Formula & Symmetry & Theory & Result & experiment \\
\hline
rubidium potassium platinum arsenide (RbK₃Pt₂As₂) & Pm & r2SCAN+rVV10 & mean Bader charge (Rb) 0.71 e; mean Bader charge (K) 0.75 e; mean Bader charge (Pt) -0.67 e; mean Bader charge (As) -0.81 e & - \\
rubidium sodium technetium fluoride (Rb₂NaTcF₆) & I4/mmm & DFT-r2SCAN & hole mass (in the ab plane) 9.7 m_e & - \\
Sc2WRh9 & P4/mmm & DFT-r2SCAN & field gradient Vzz (Sc) 0.46 ×10²¹ V/m²; field gradient's asymmetry (Sc) 0.00; quadrupole coupling size (Sc) 2.46 MHz; highest NQR line (Sc) 0.527 MHz; field gradient Vzz (W) -2.71 ×10²¹ V/m²; field gradient's asymmetry (W) 0.00 & - \\
V6W5Mn & Immm & DFT-r2SCAN & states at the Fermi level per eV per atom of its element (V 3d) 0.56; states at the Fermi level per eV per atom of its element (W 5d) 0.36; states at the Fermi level per eV per atom of its element (Mn 3d) 0.59 & - \\
Ag₃SbCl₈ & C222 & r2SCAN+rVV10 & mean Bader basin volume (Ag) 21.0 Å³; mean Bader basin volume (Sb) 12.5 Å³; mean Bader basin volume (Cl) 29.5 Å³ & - \\
Ba3Pd4Zn2 & C2/m & DFT-r2SCAN & formation energy -0.55 eV/atom & - \\
Au-Ta-Al compound Au₂TaAl & P4mm & DFT-r2SCAN & quadrupole coupling size (Al) 2.64 MHz; highest NQR line (Al) 0.791 MHz & - \\
Pd4Pt3Cu2 & C2/m & DFT-r2SCAN & volume 14.4 Å³/atom & - \\
MgAl2H8 & P-3m1 & r2SCAN+rVV10 & electrons per atom (filled shells, Al 3p) 1.7; band centre from the valence band top (filled shells, Al 3p) -1.30 eV; electrons per atom (filled shells, H 1s) 1.3; band centre from the valence band top (filled shells, H 1s) -1.77 eV & - \\
IrTe₈I₅ & P1̄ & r2SCAN+rVV10 & calculated least direct gap 1.06 eV; calculated band gap with spin-orbit coupling 0.87 eV & - \\
cesium silver yttrium chloride (CsAgYCl₆) & C2 & r2SCAN+rVV10 shifted to the HSE06 gap & refractive index at 589 nm (at 34° from a) 1.50; refractive index at 589 nm (at 39° from c) 1.90; refractive index at 589 nm (along b) 1.97 & - \\
Mg-In compound Mg₅In₆ & C2/m & DFT-r2SCAN & resistivity times mean free path along worst axis 15.3 ×10⁻¹⁶ Ω m² & - \\
Ba₄SnTeBr₂ & P2/m & r2SCAN+rVV10 & wavelength (dip in reflectance) 440 nm; reflectance (dip in reflectance) 18 % & - \\
sodium cerium selenide (Na₅CeSe₄) & Immm & r2SCAN+rVV10 & nearest neighbours (Na–Se) 2.80 Å; nearest neighbours (Ce–Se) 2.99 Å & - \\
titanium ditelluride & R3̄m & r2SCAN+rVV10 & bulk modulus 28 GPa & TiTe2 (1T, CdI2-type trigonal, P-3m1): bulk modulus = 28.6 GPa (powder, high-pressure synchrotron XRD) \\
Mg3PdO2(BO3)2 & C2/m & r2SCAN shifted to the HSE06 gap & refractive index at long wavelengths 2.15; electronic permittivity 4.64; refractive index at 589 nm 2.34; birefringence at long wavelengths 0.175; birefringence at 589 nm 0.258; Abbe number 6.4 & - \\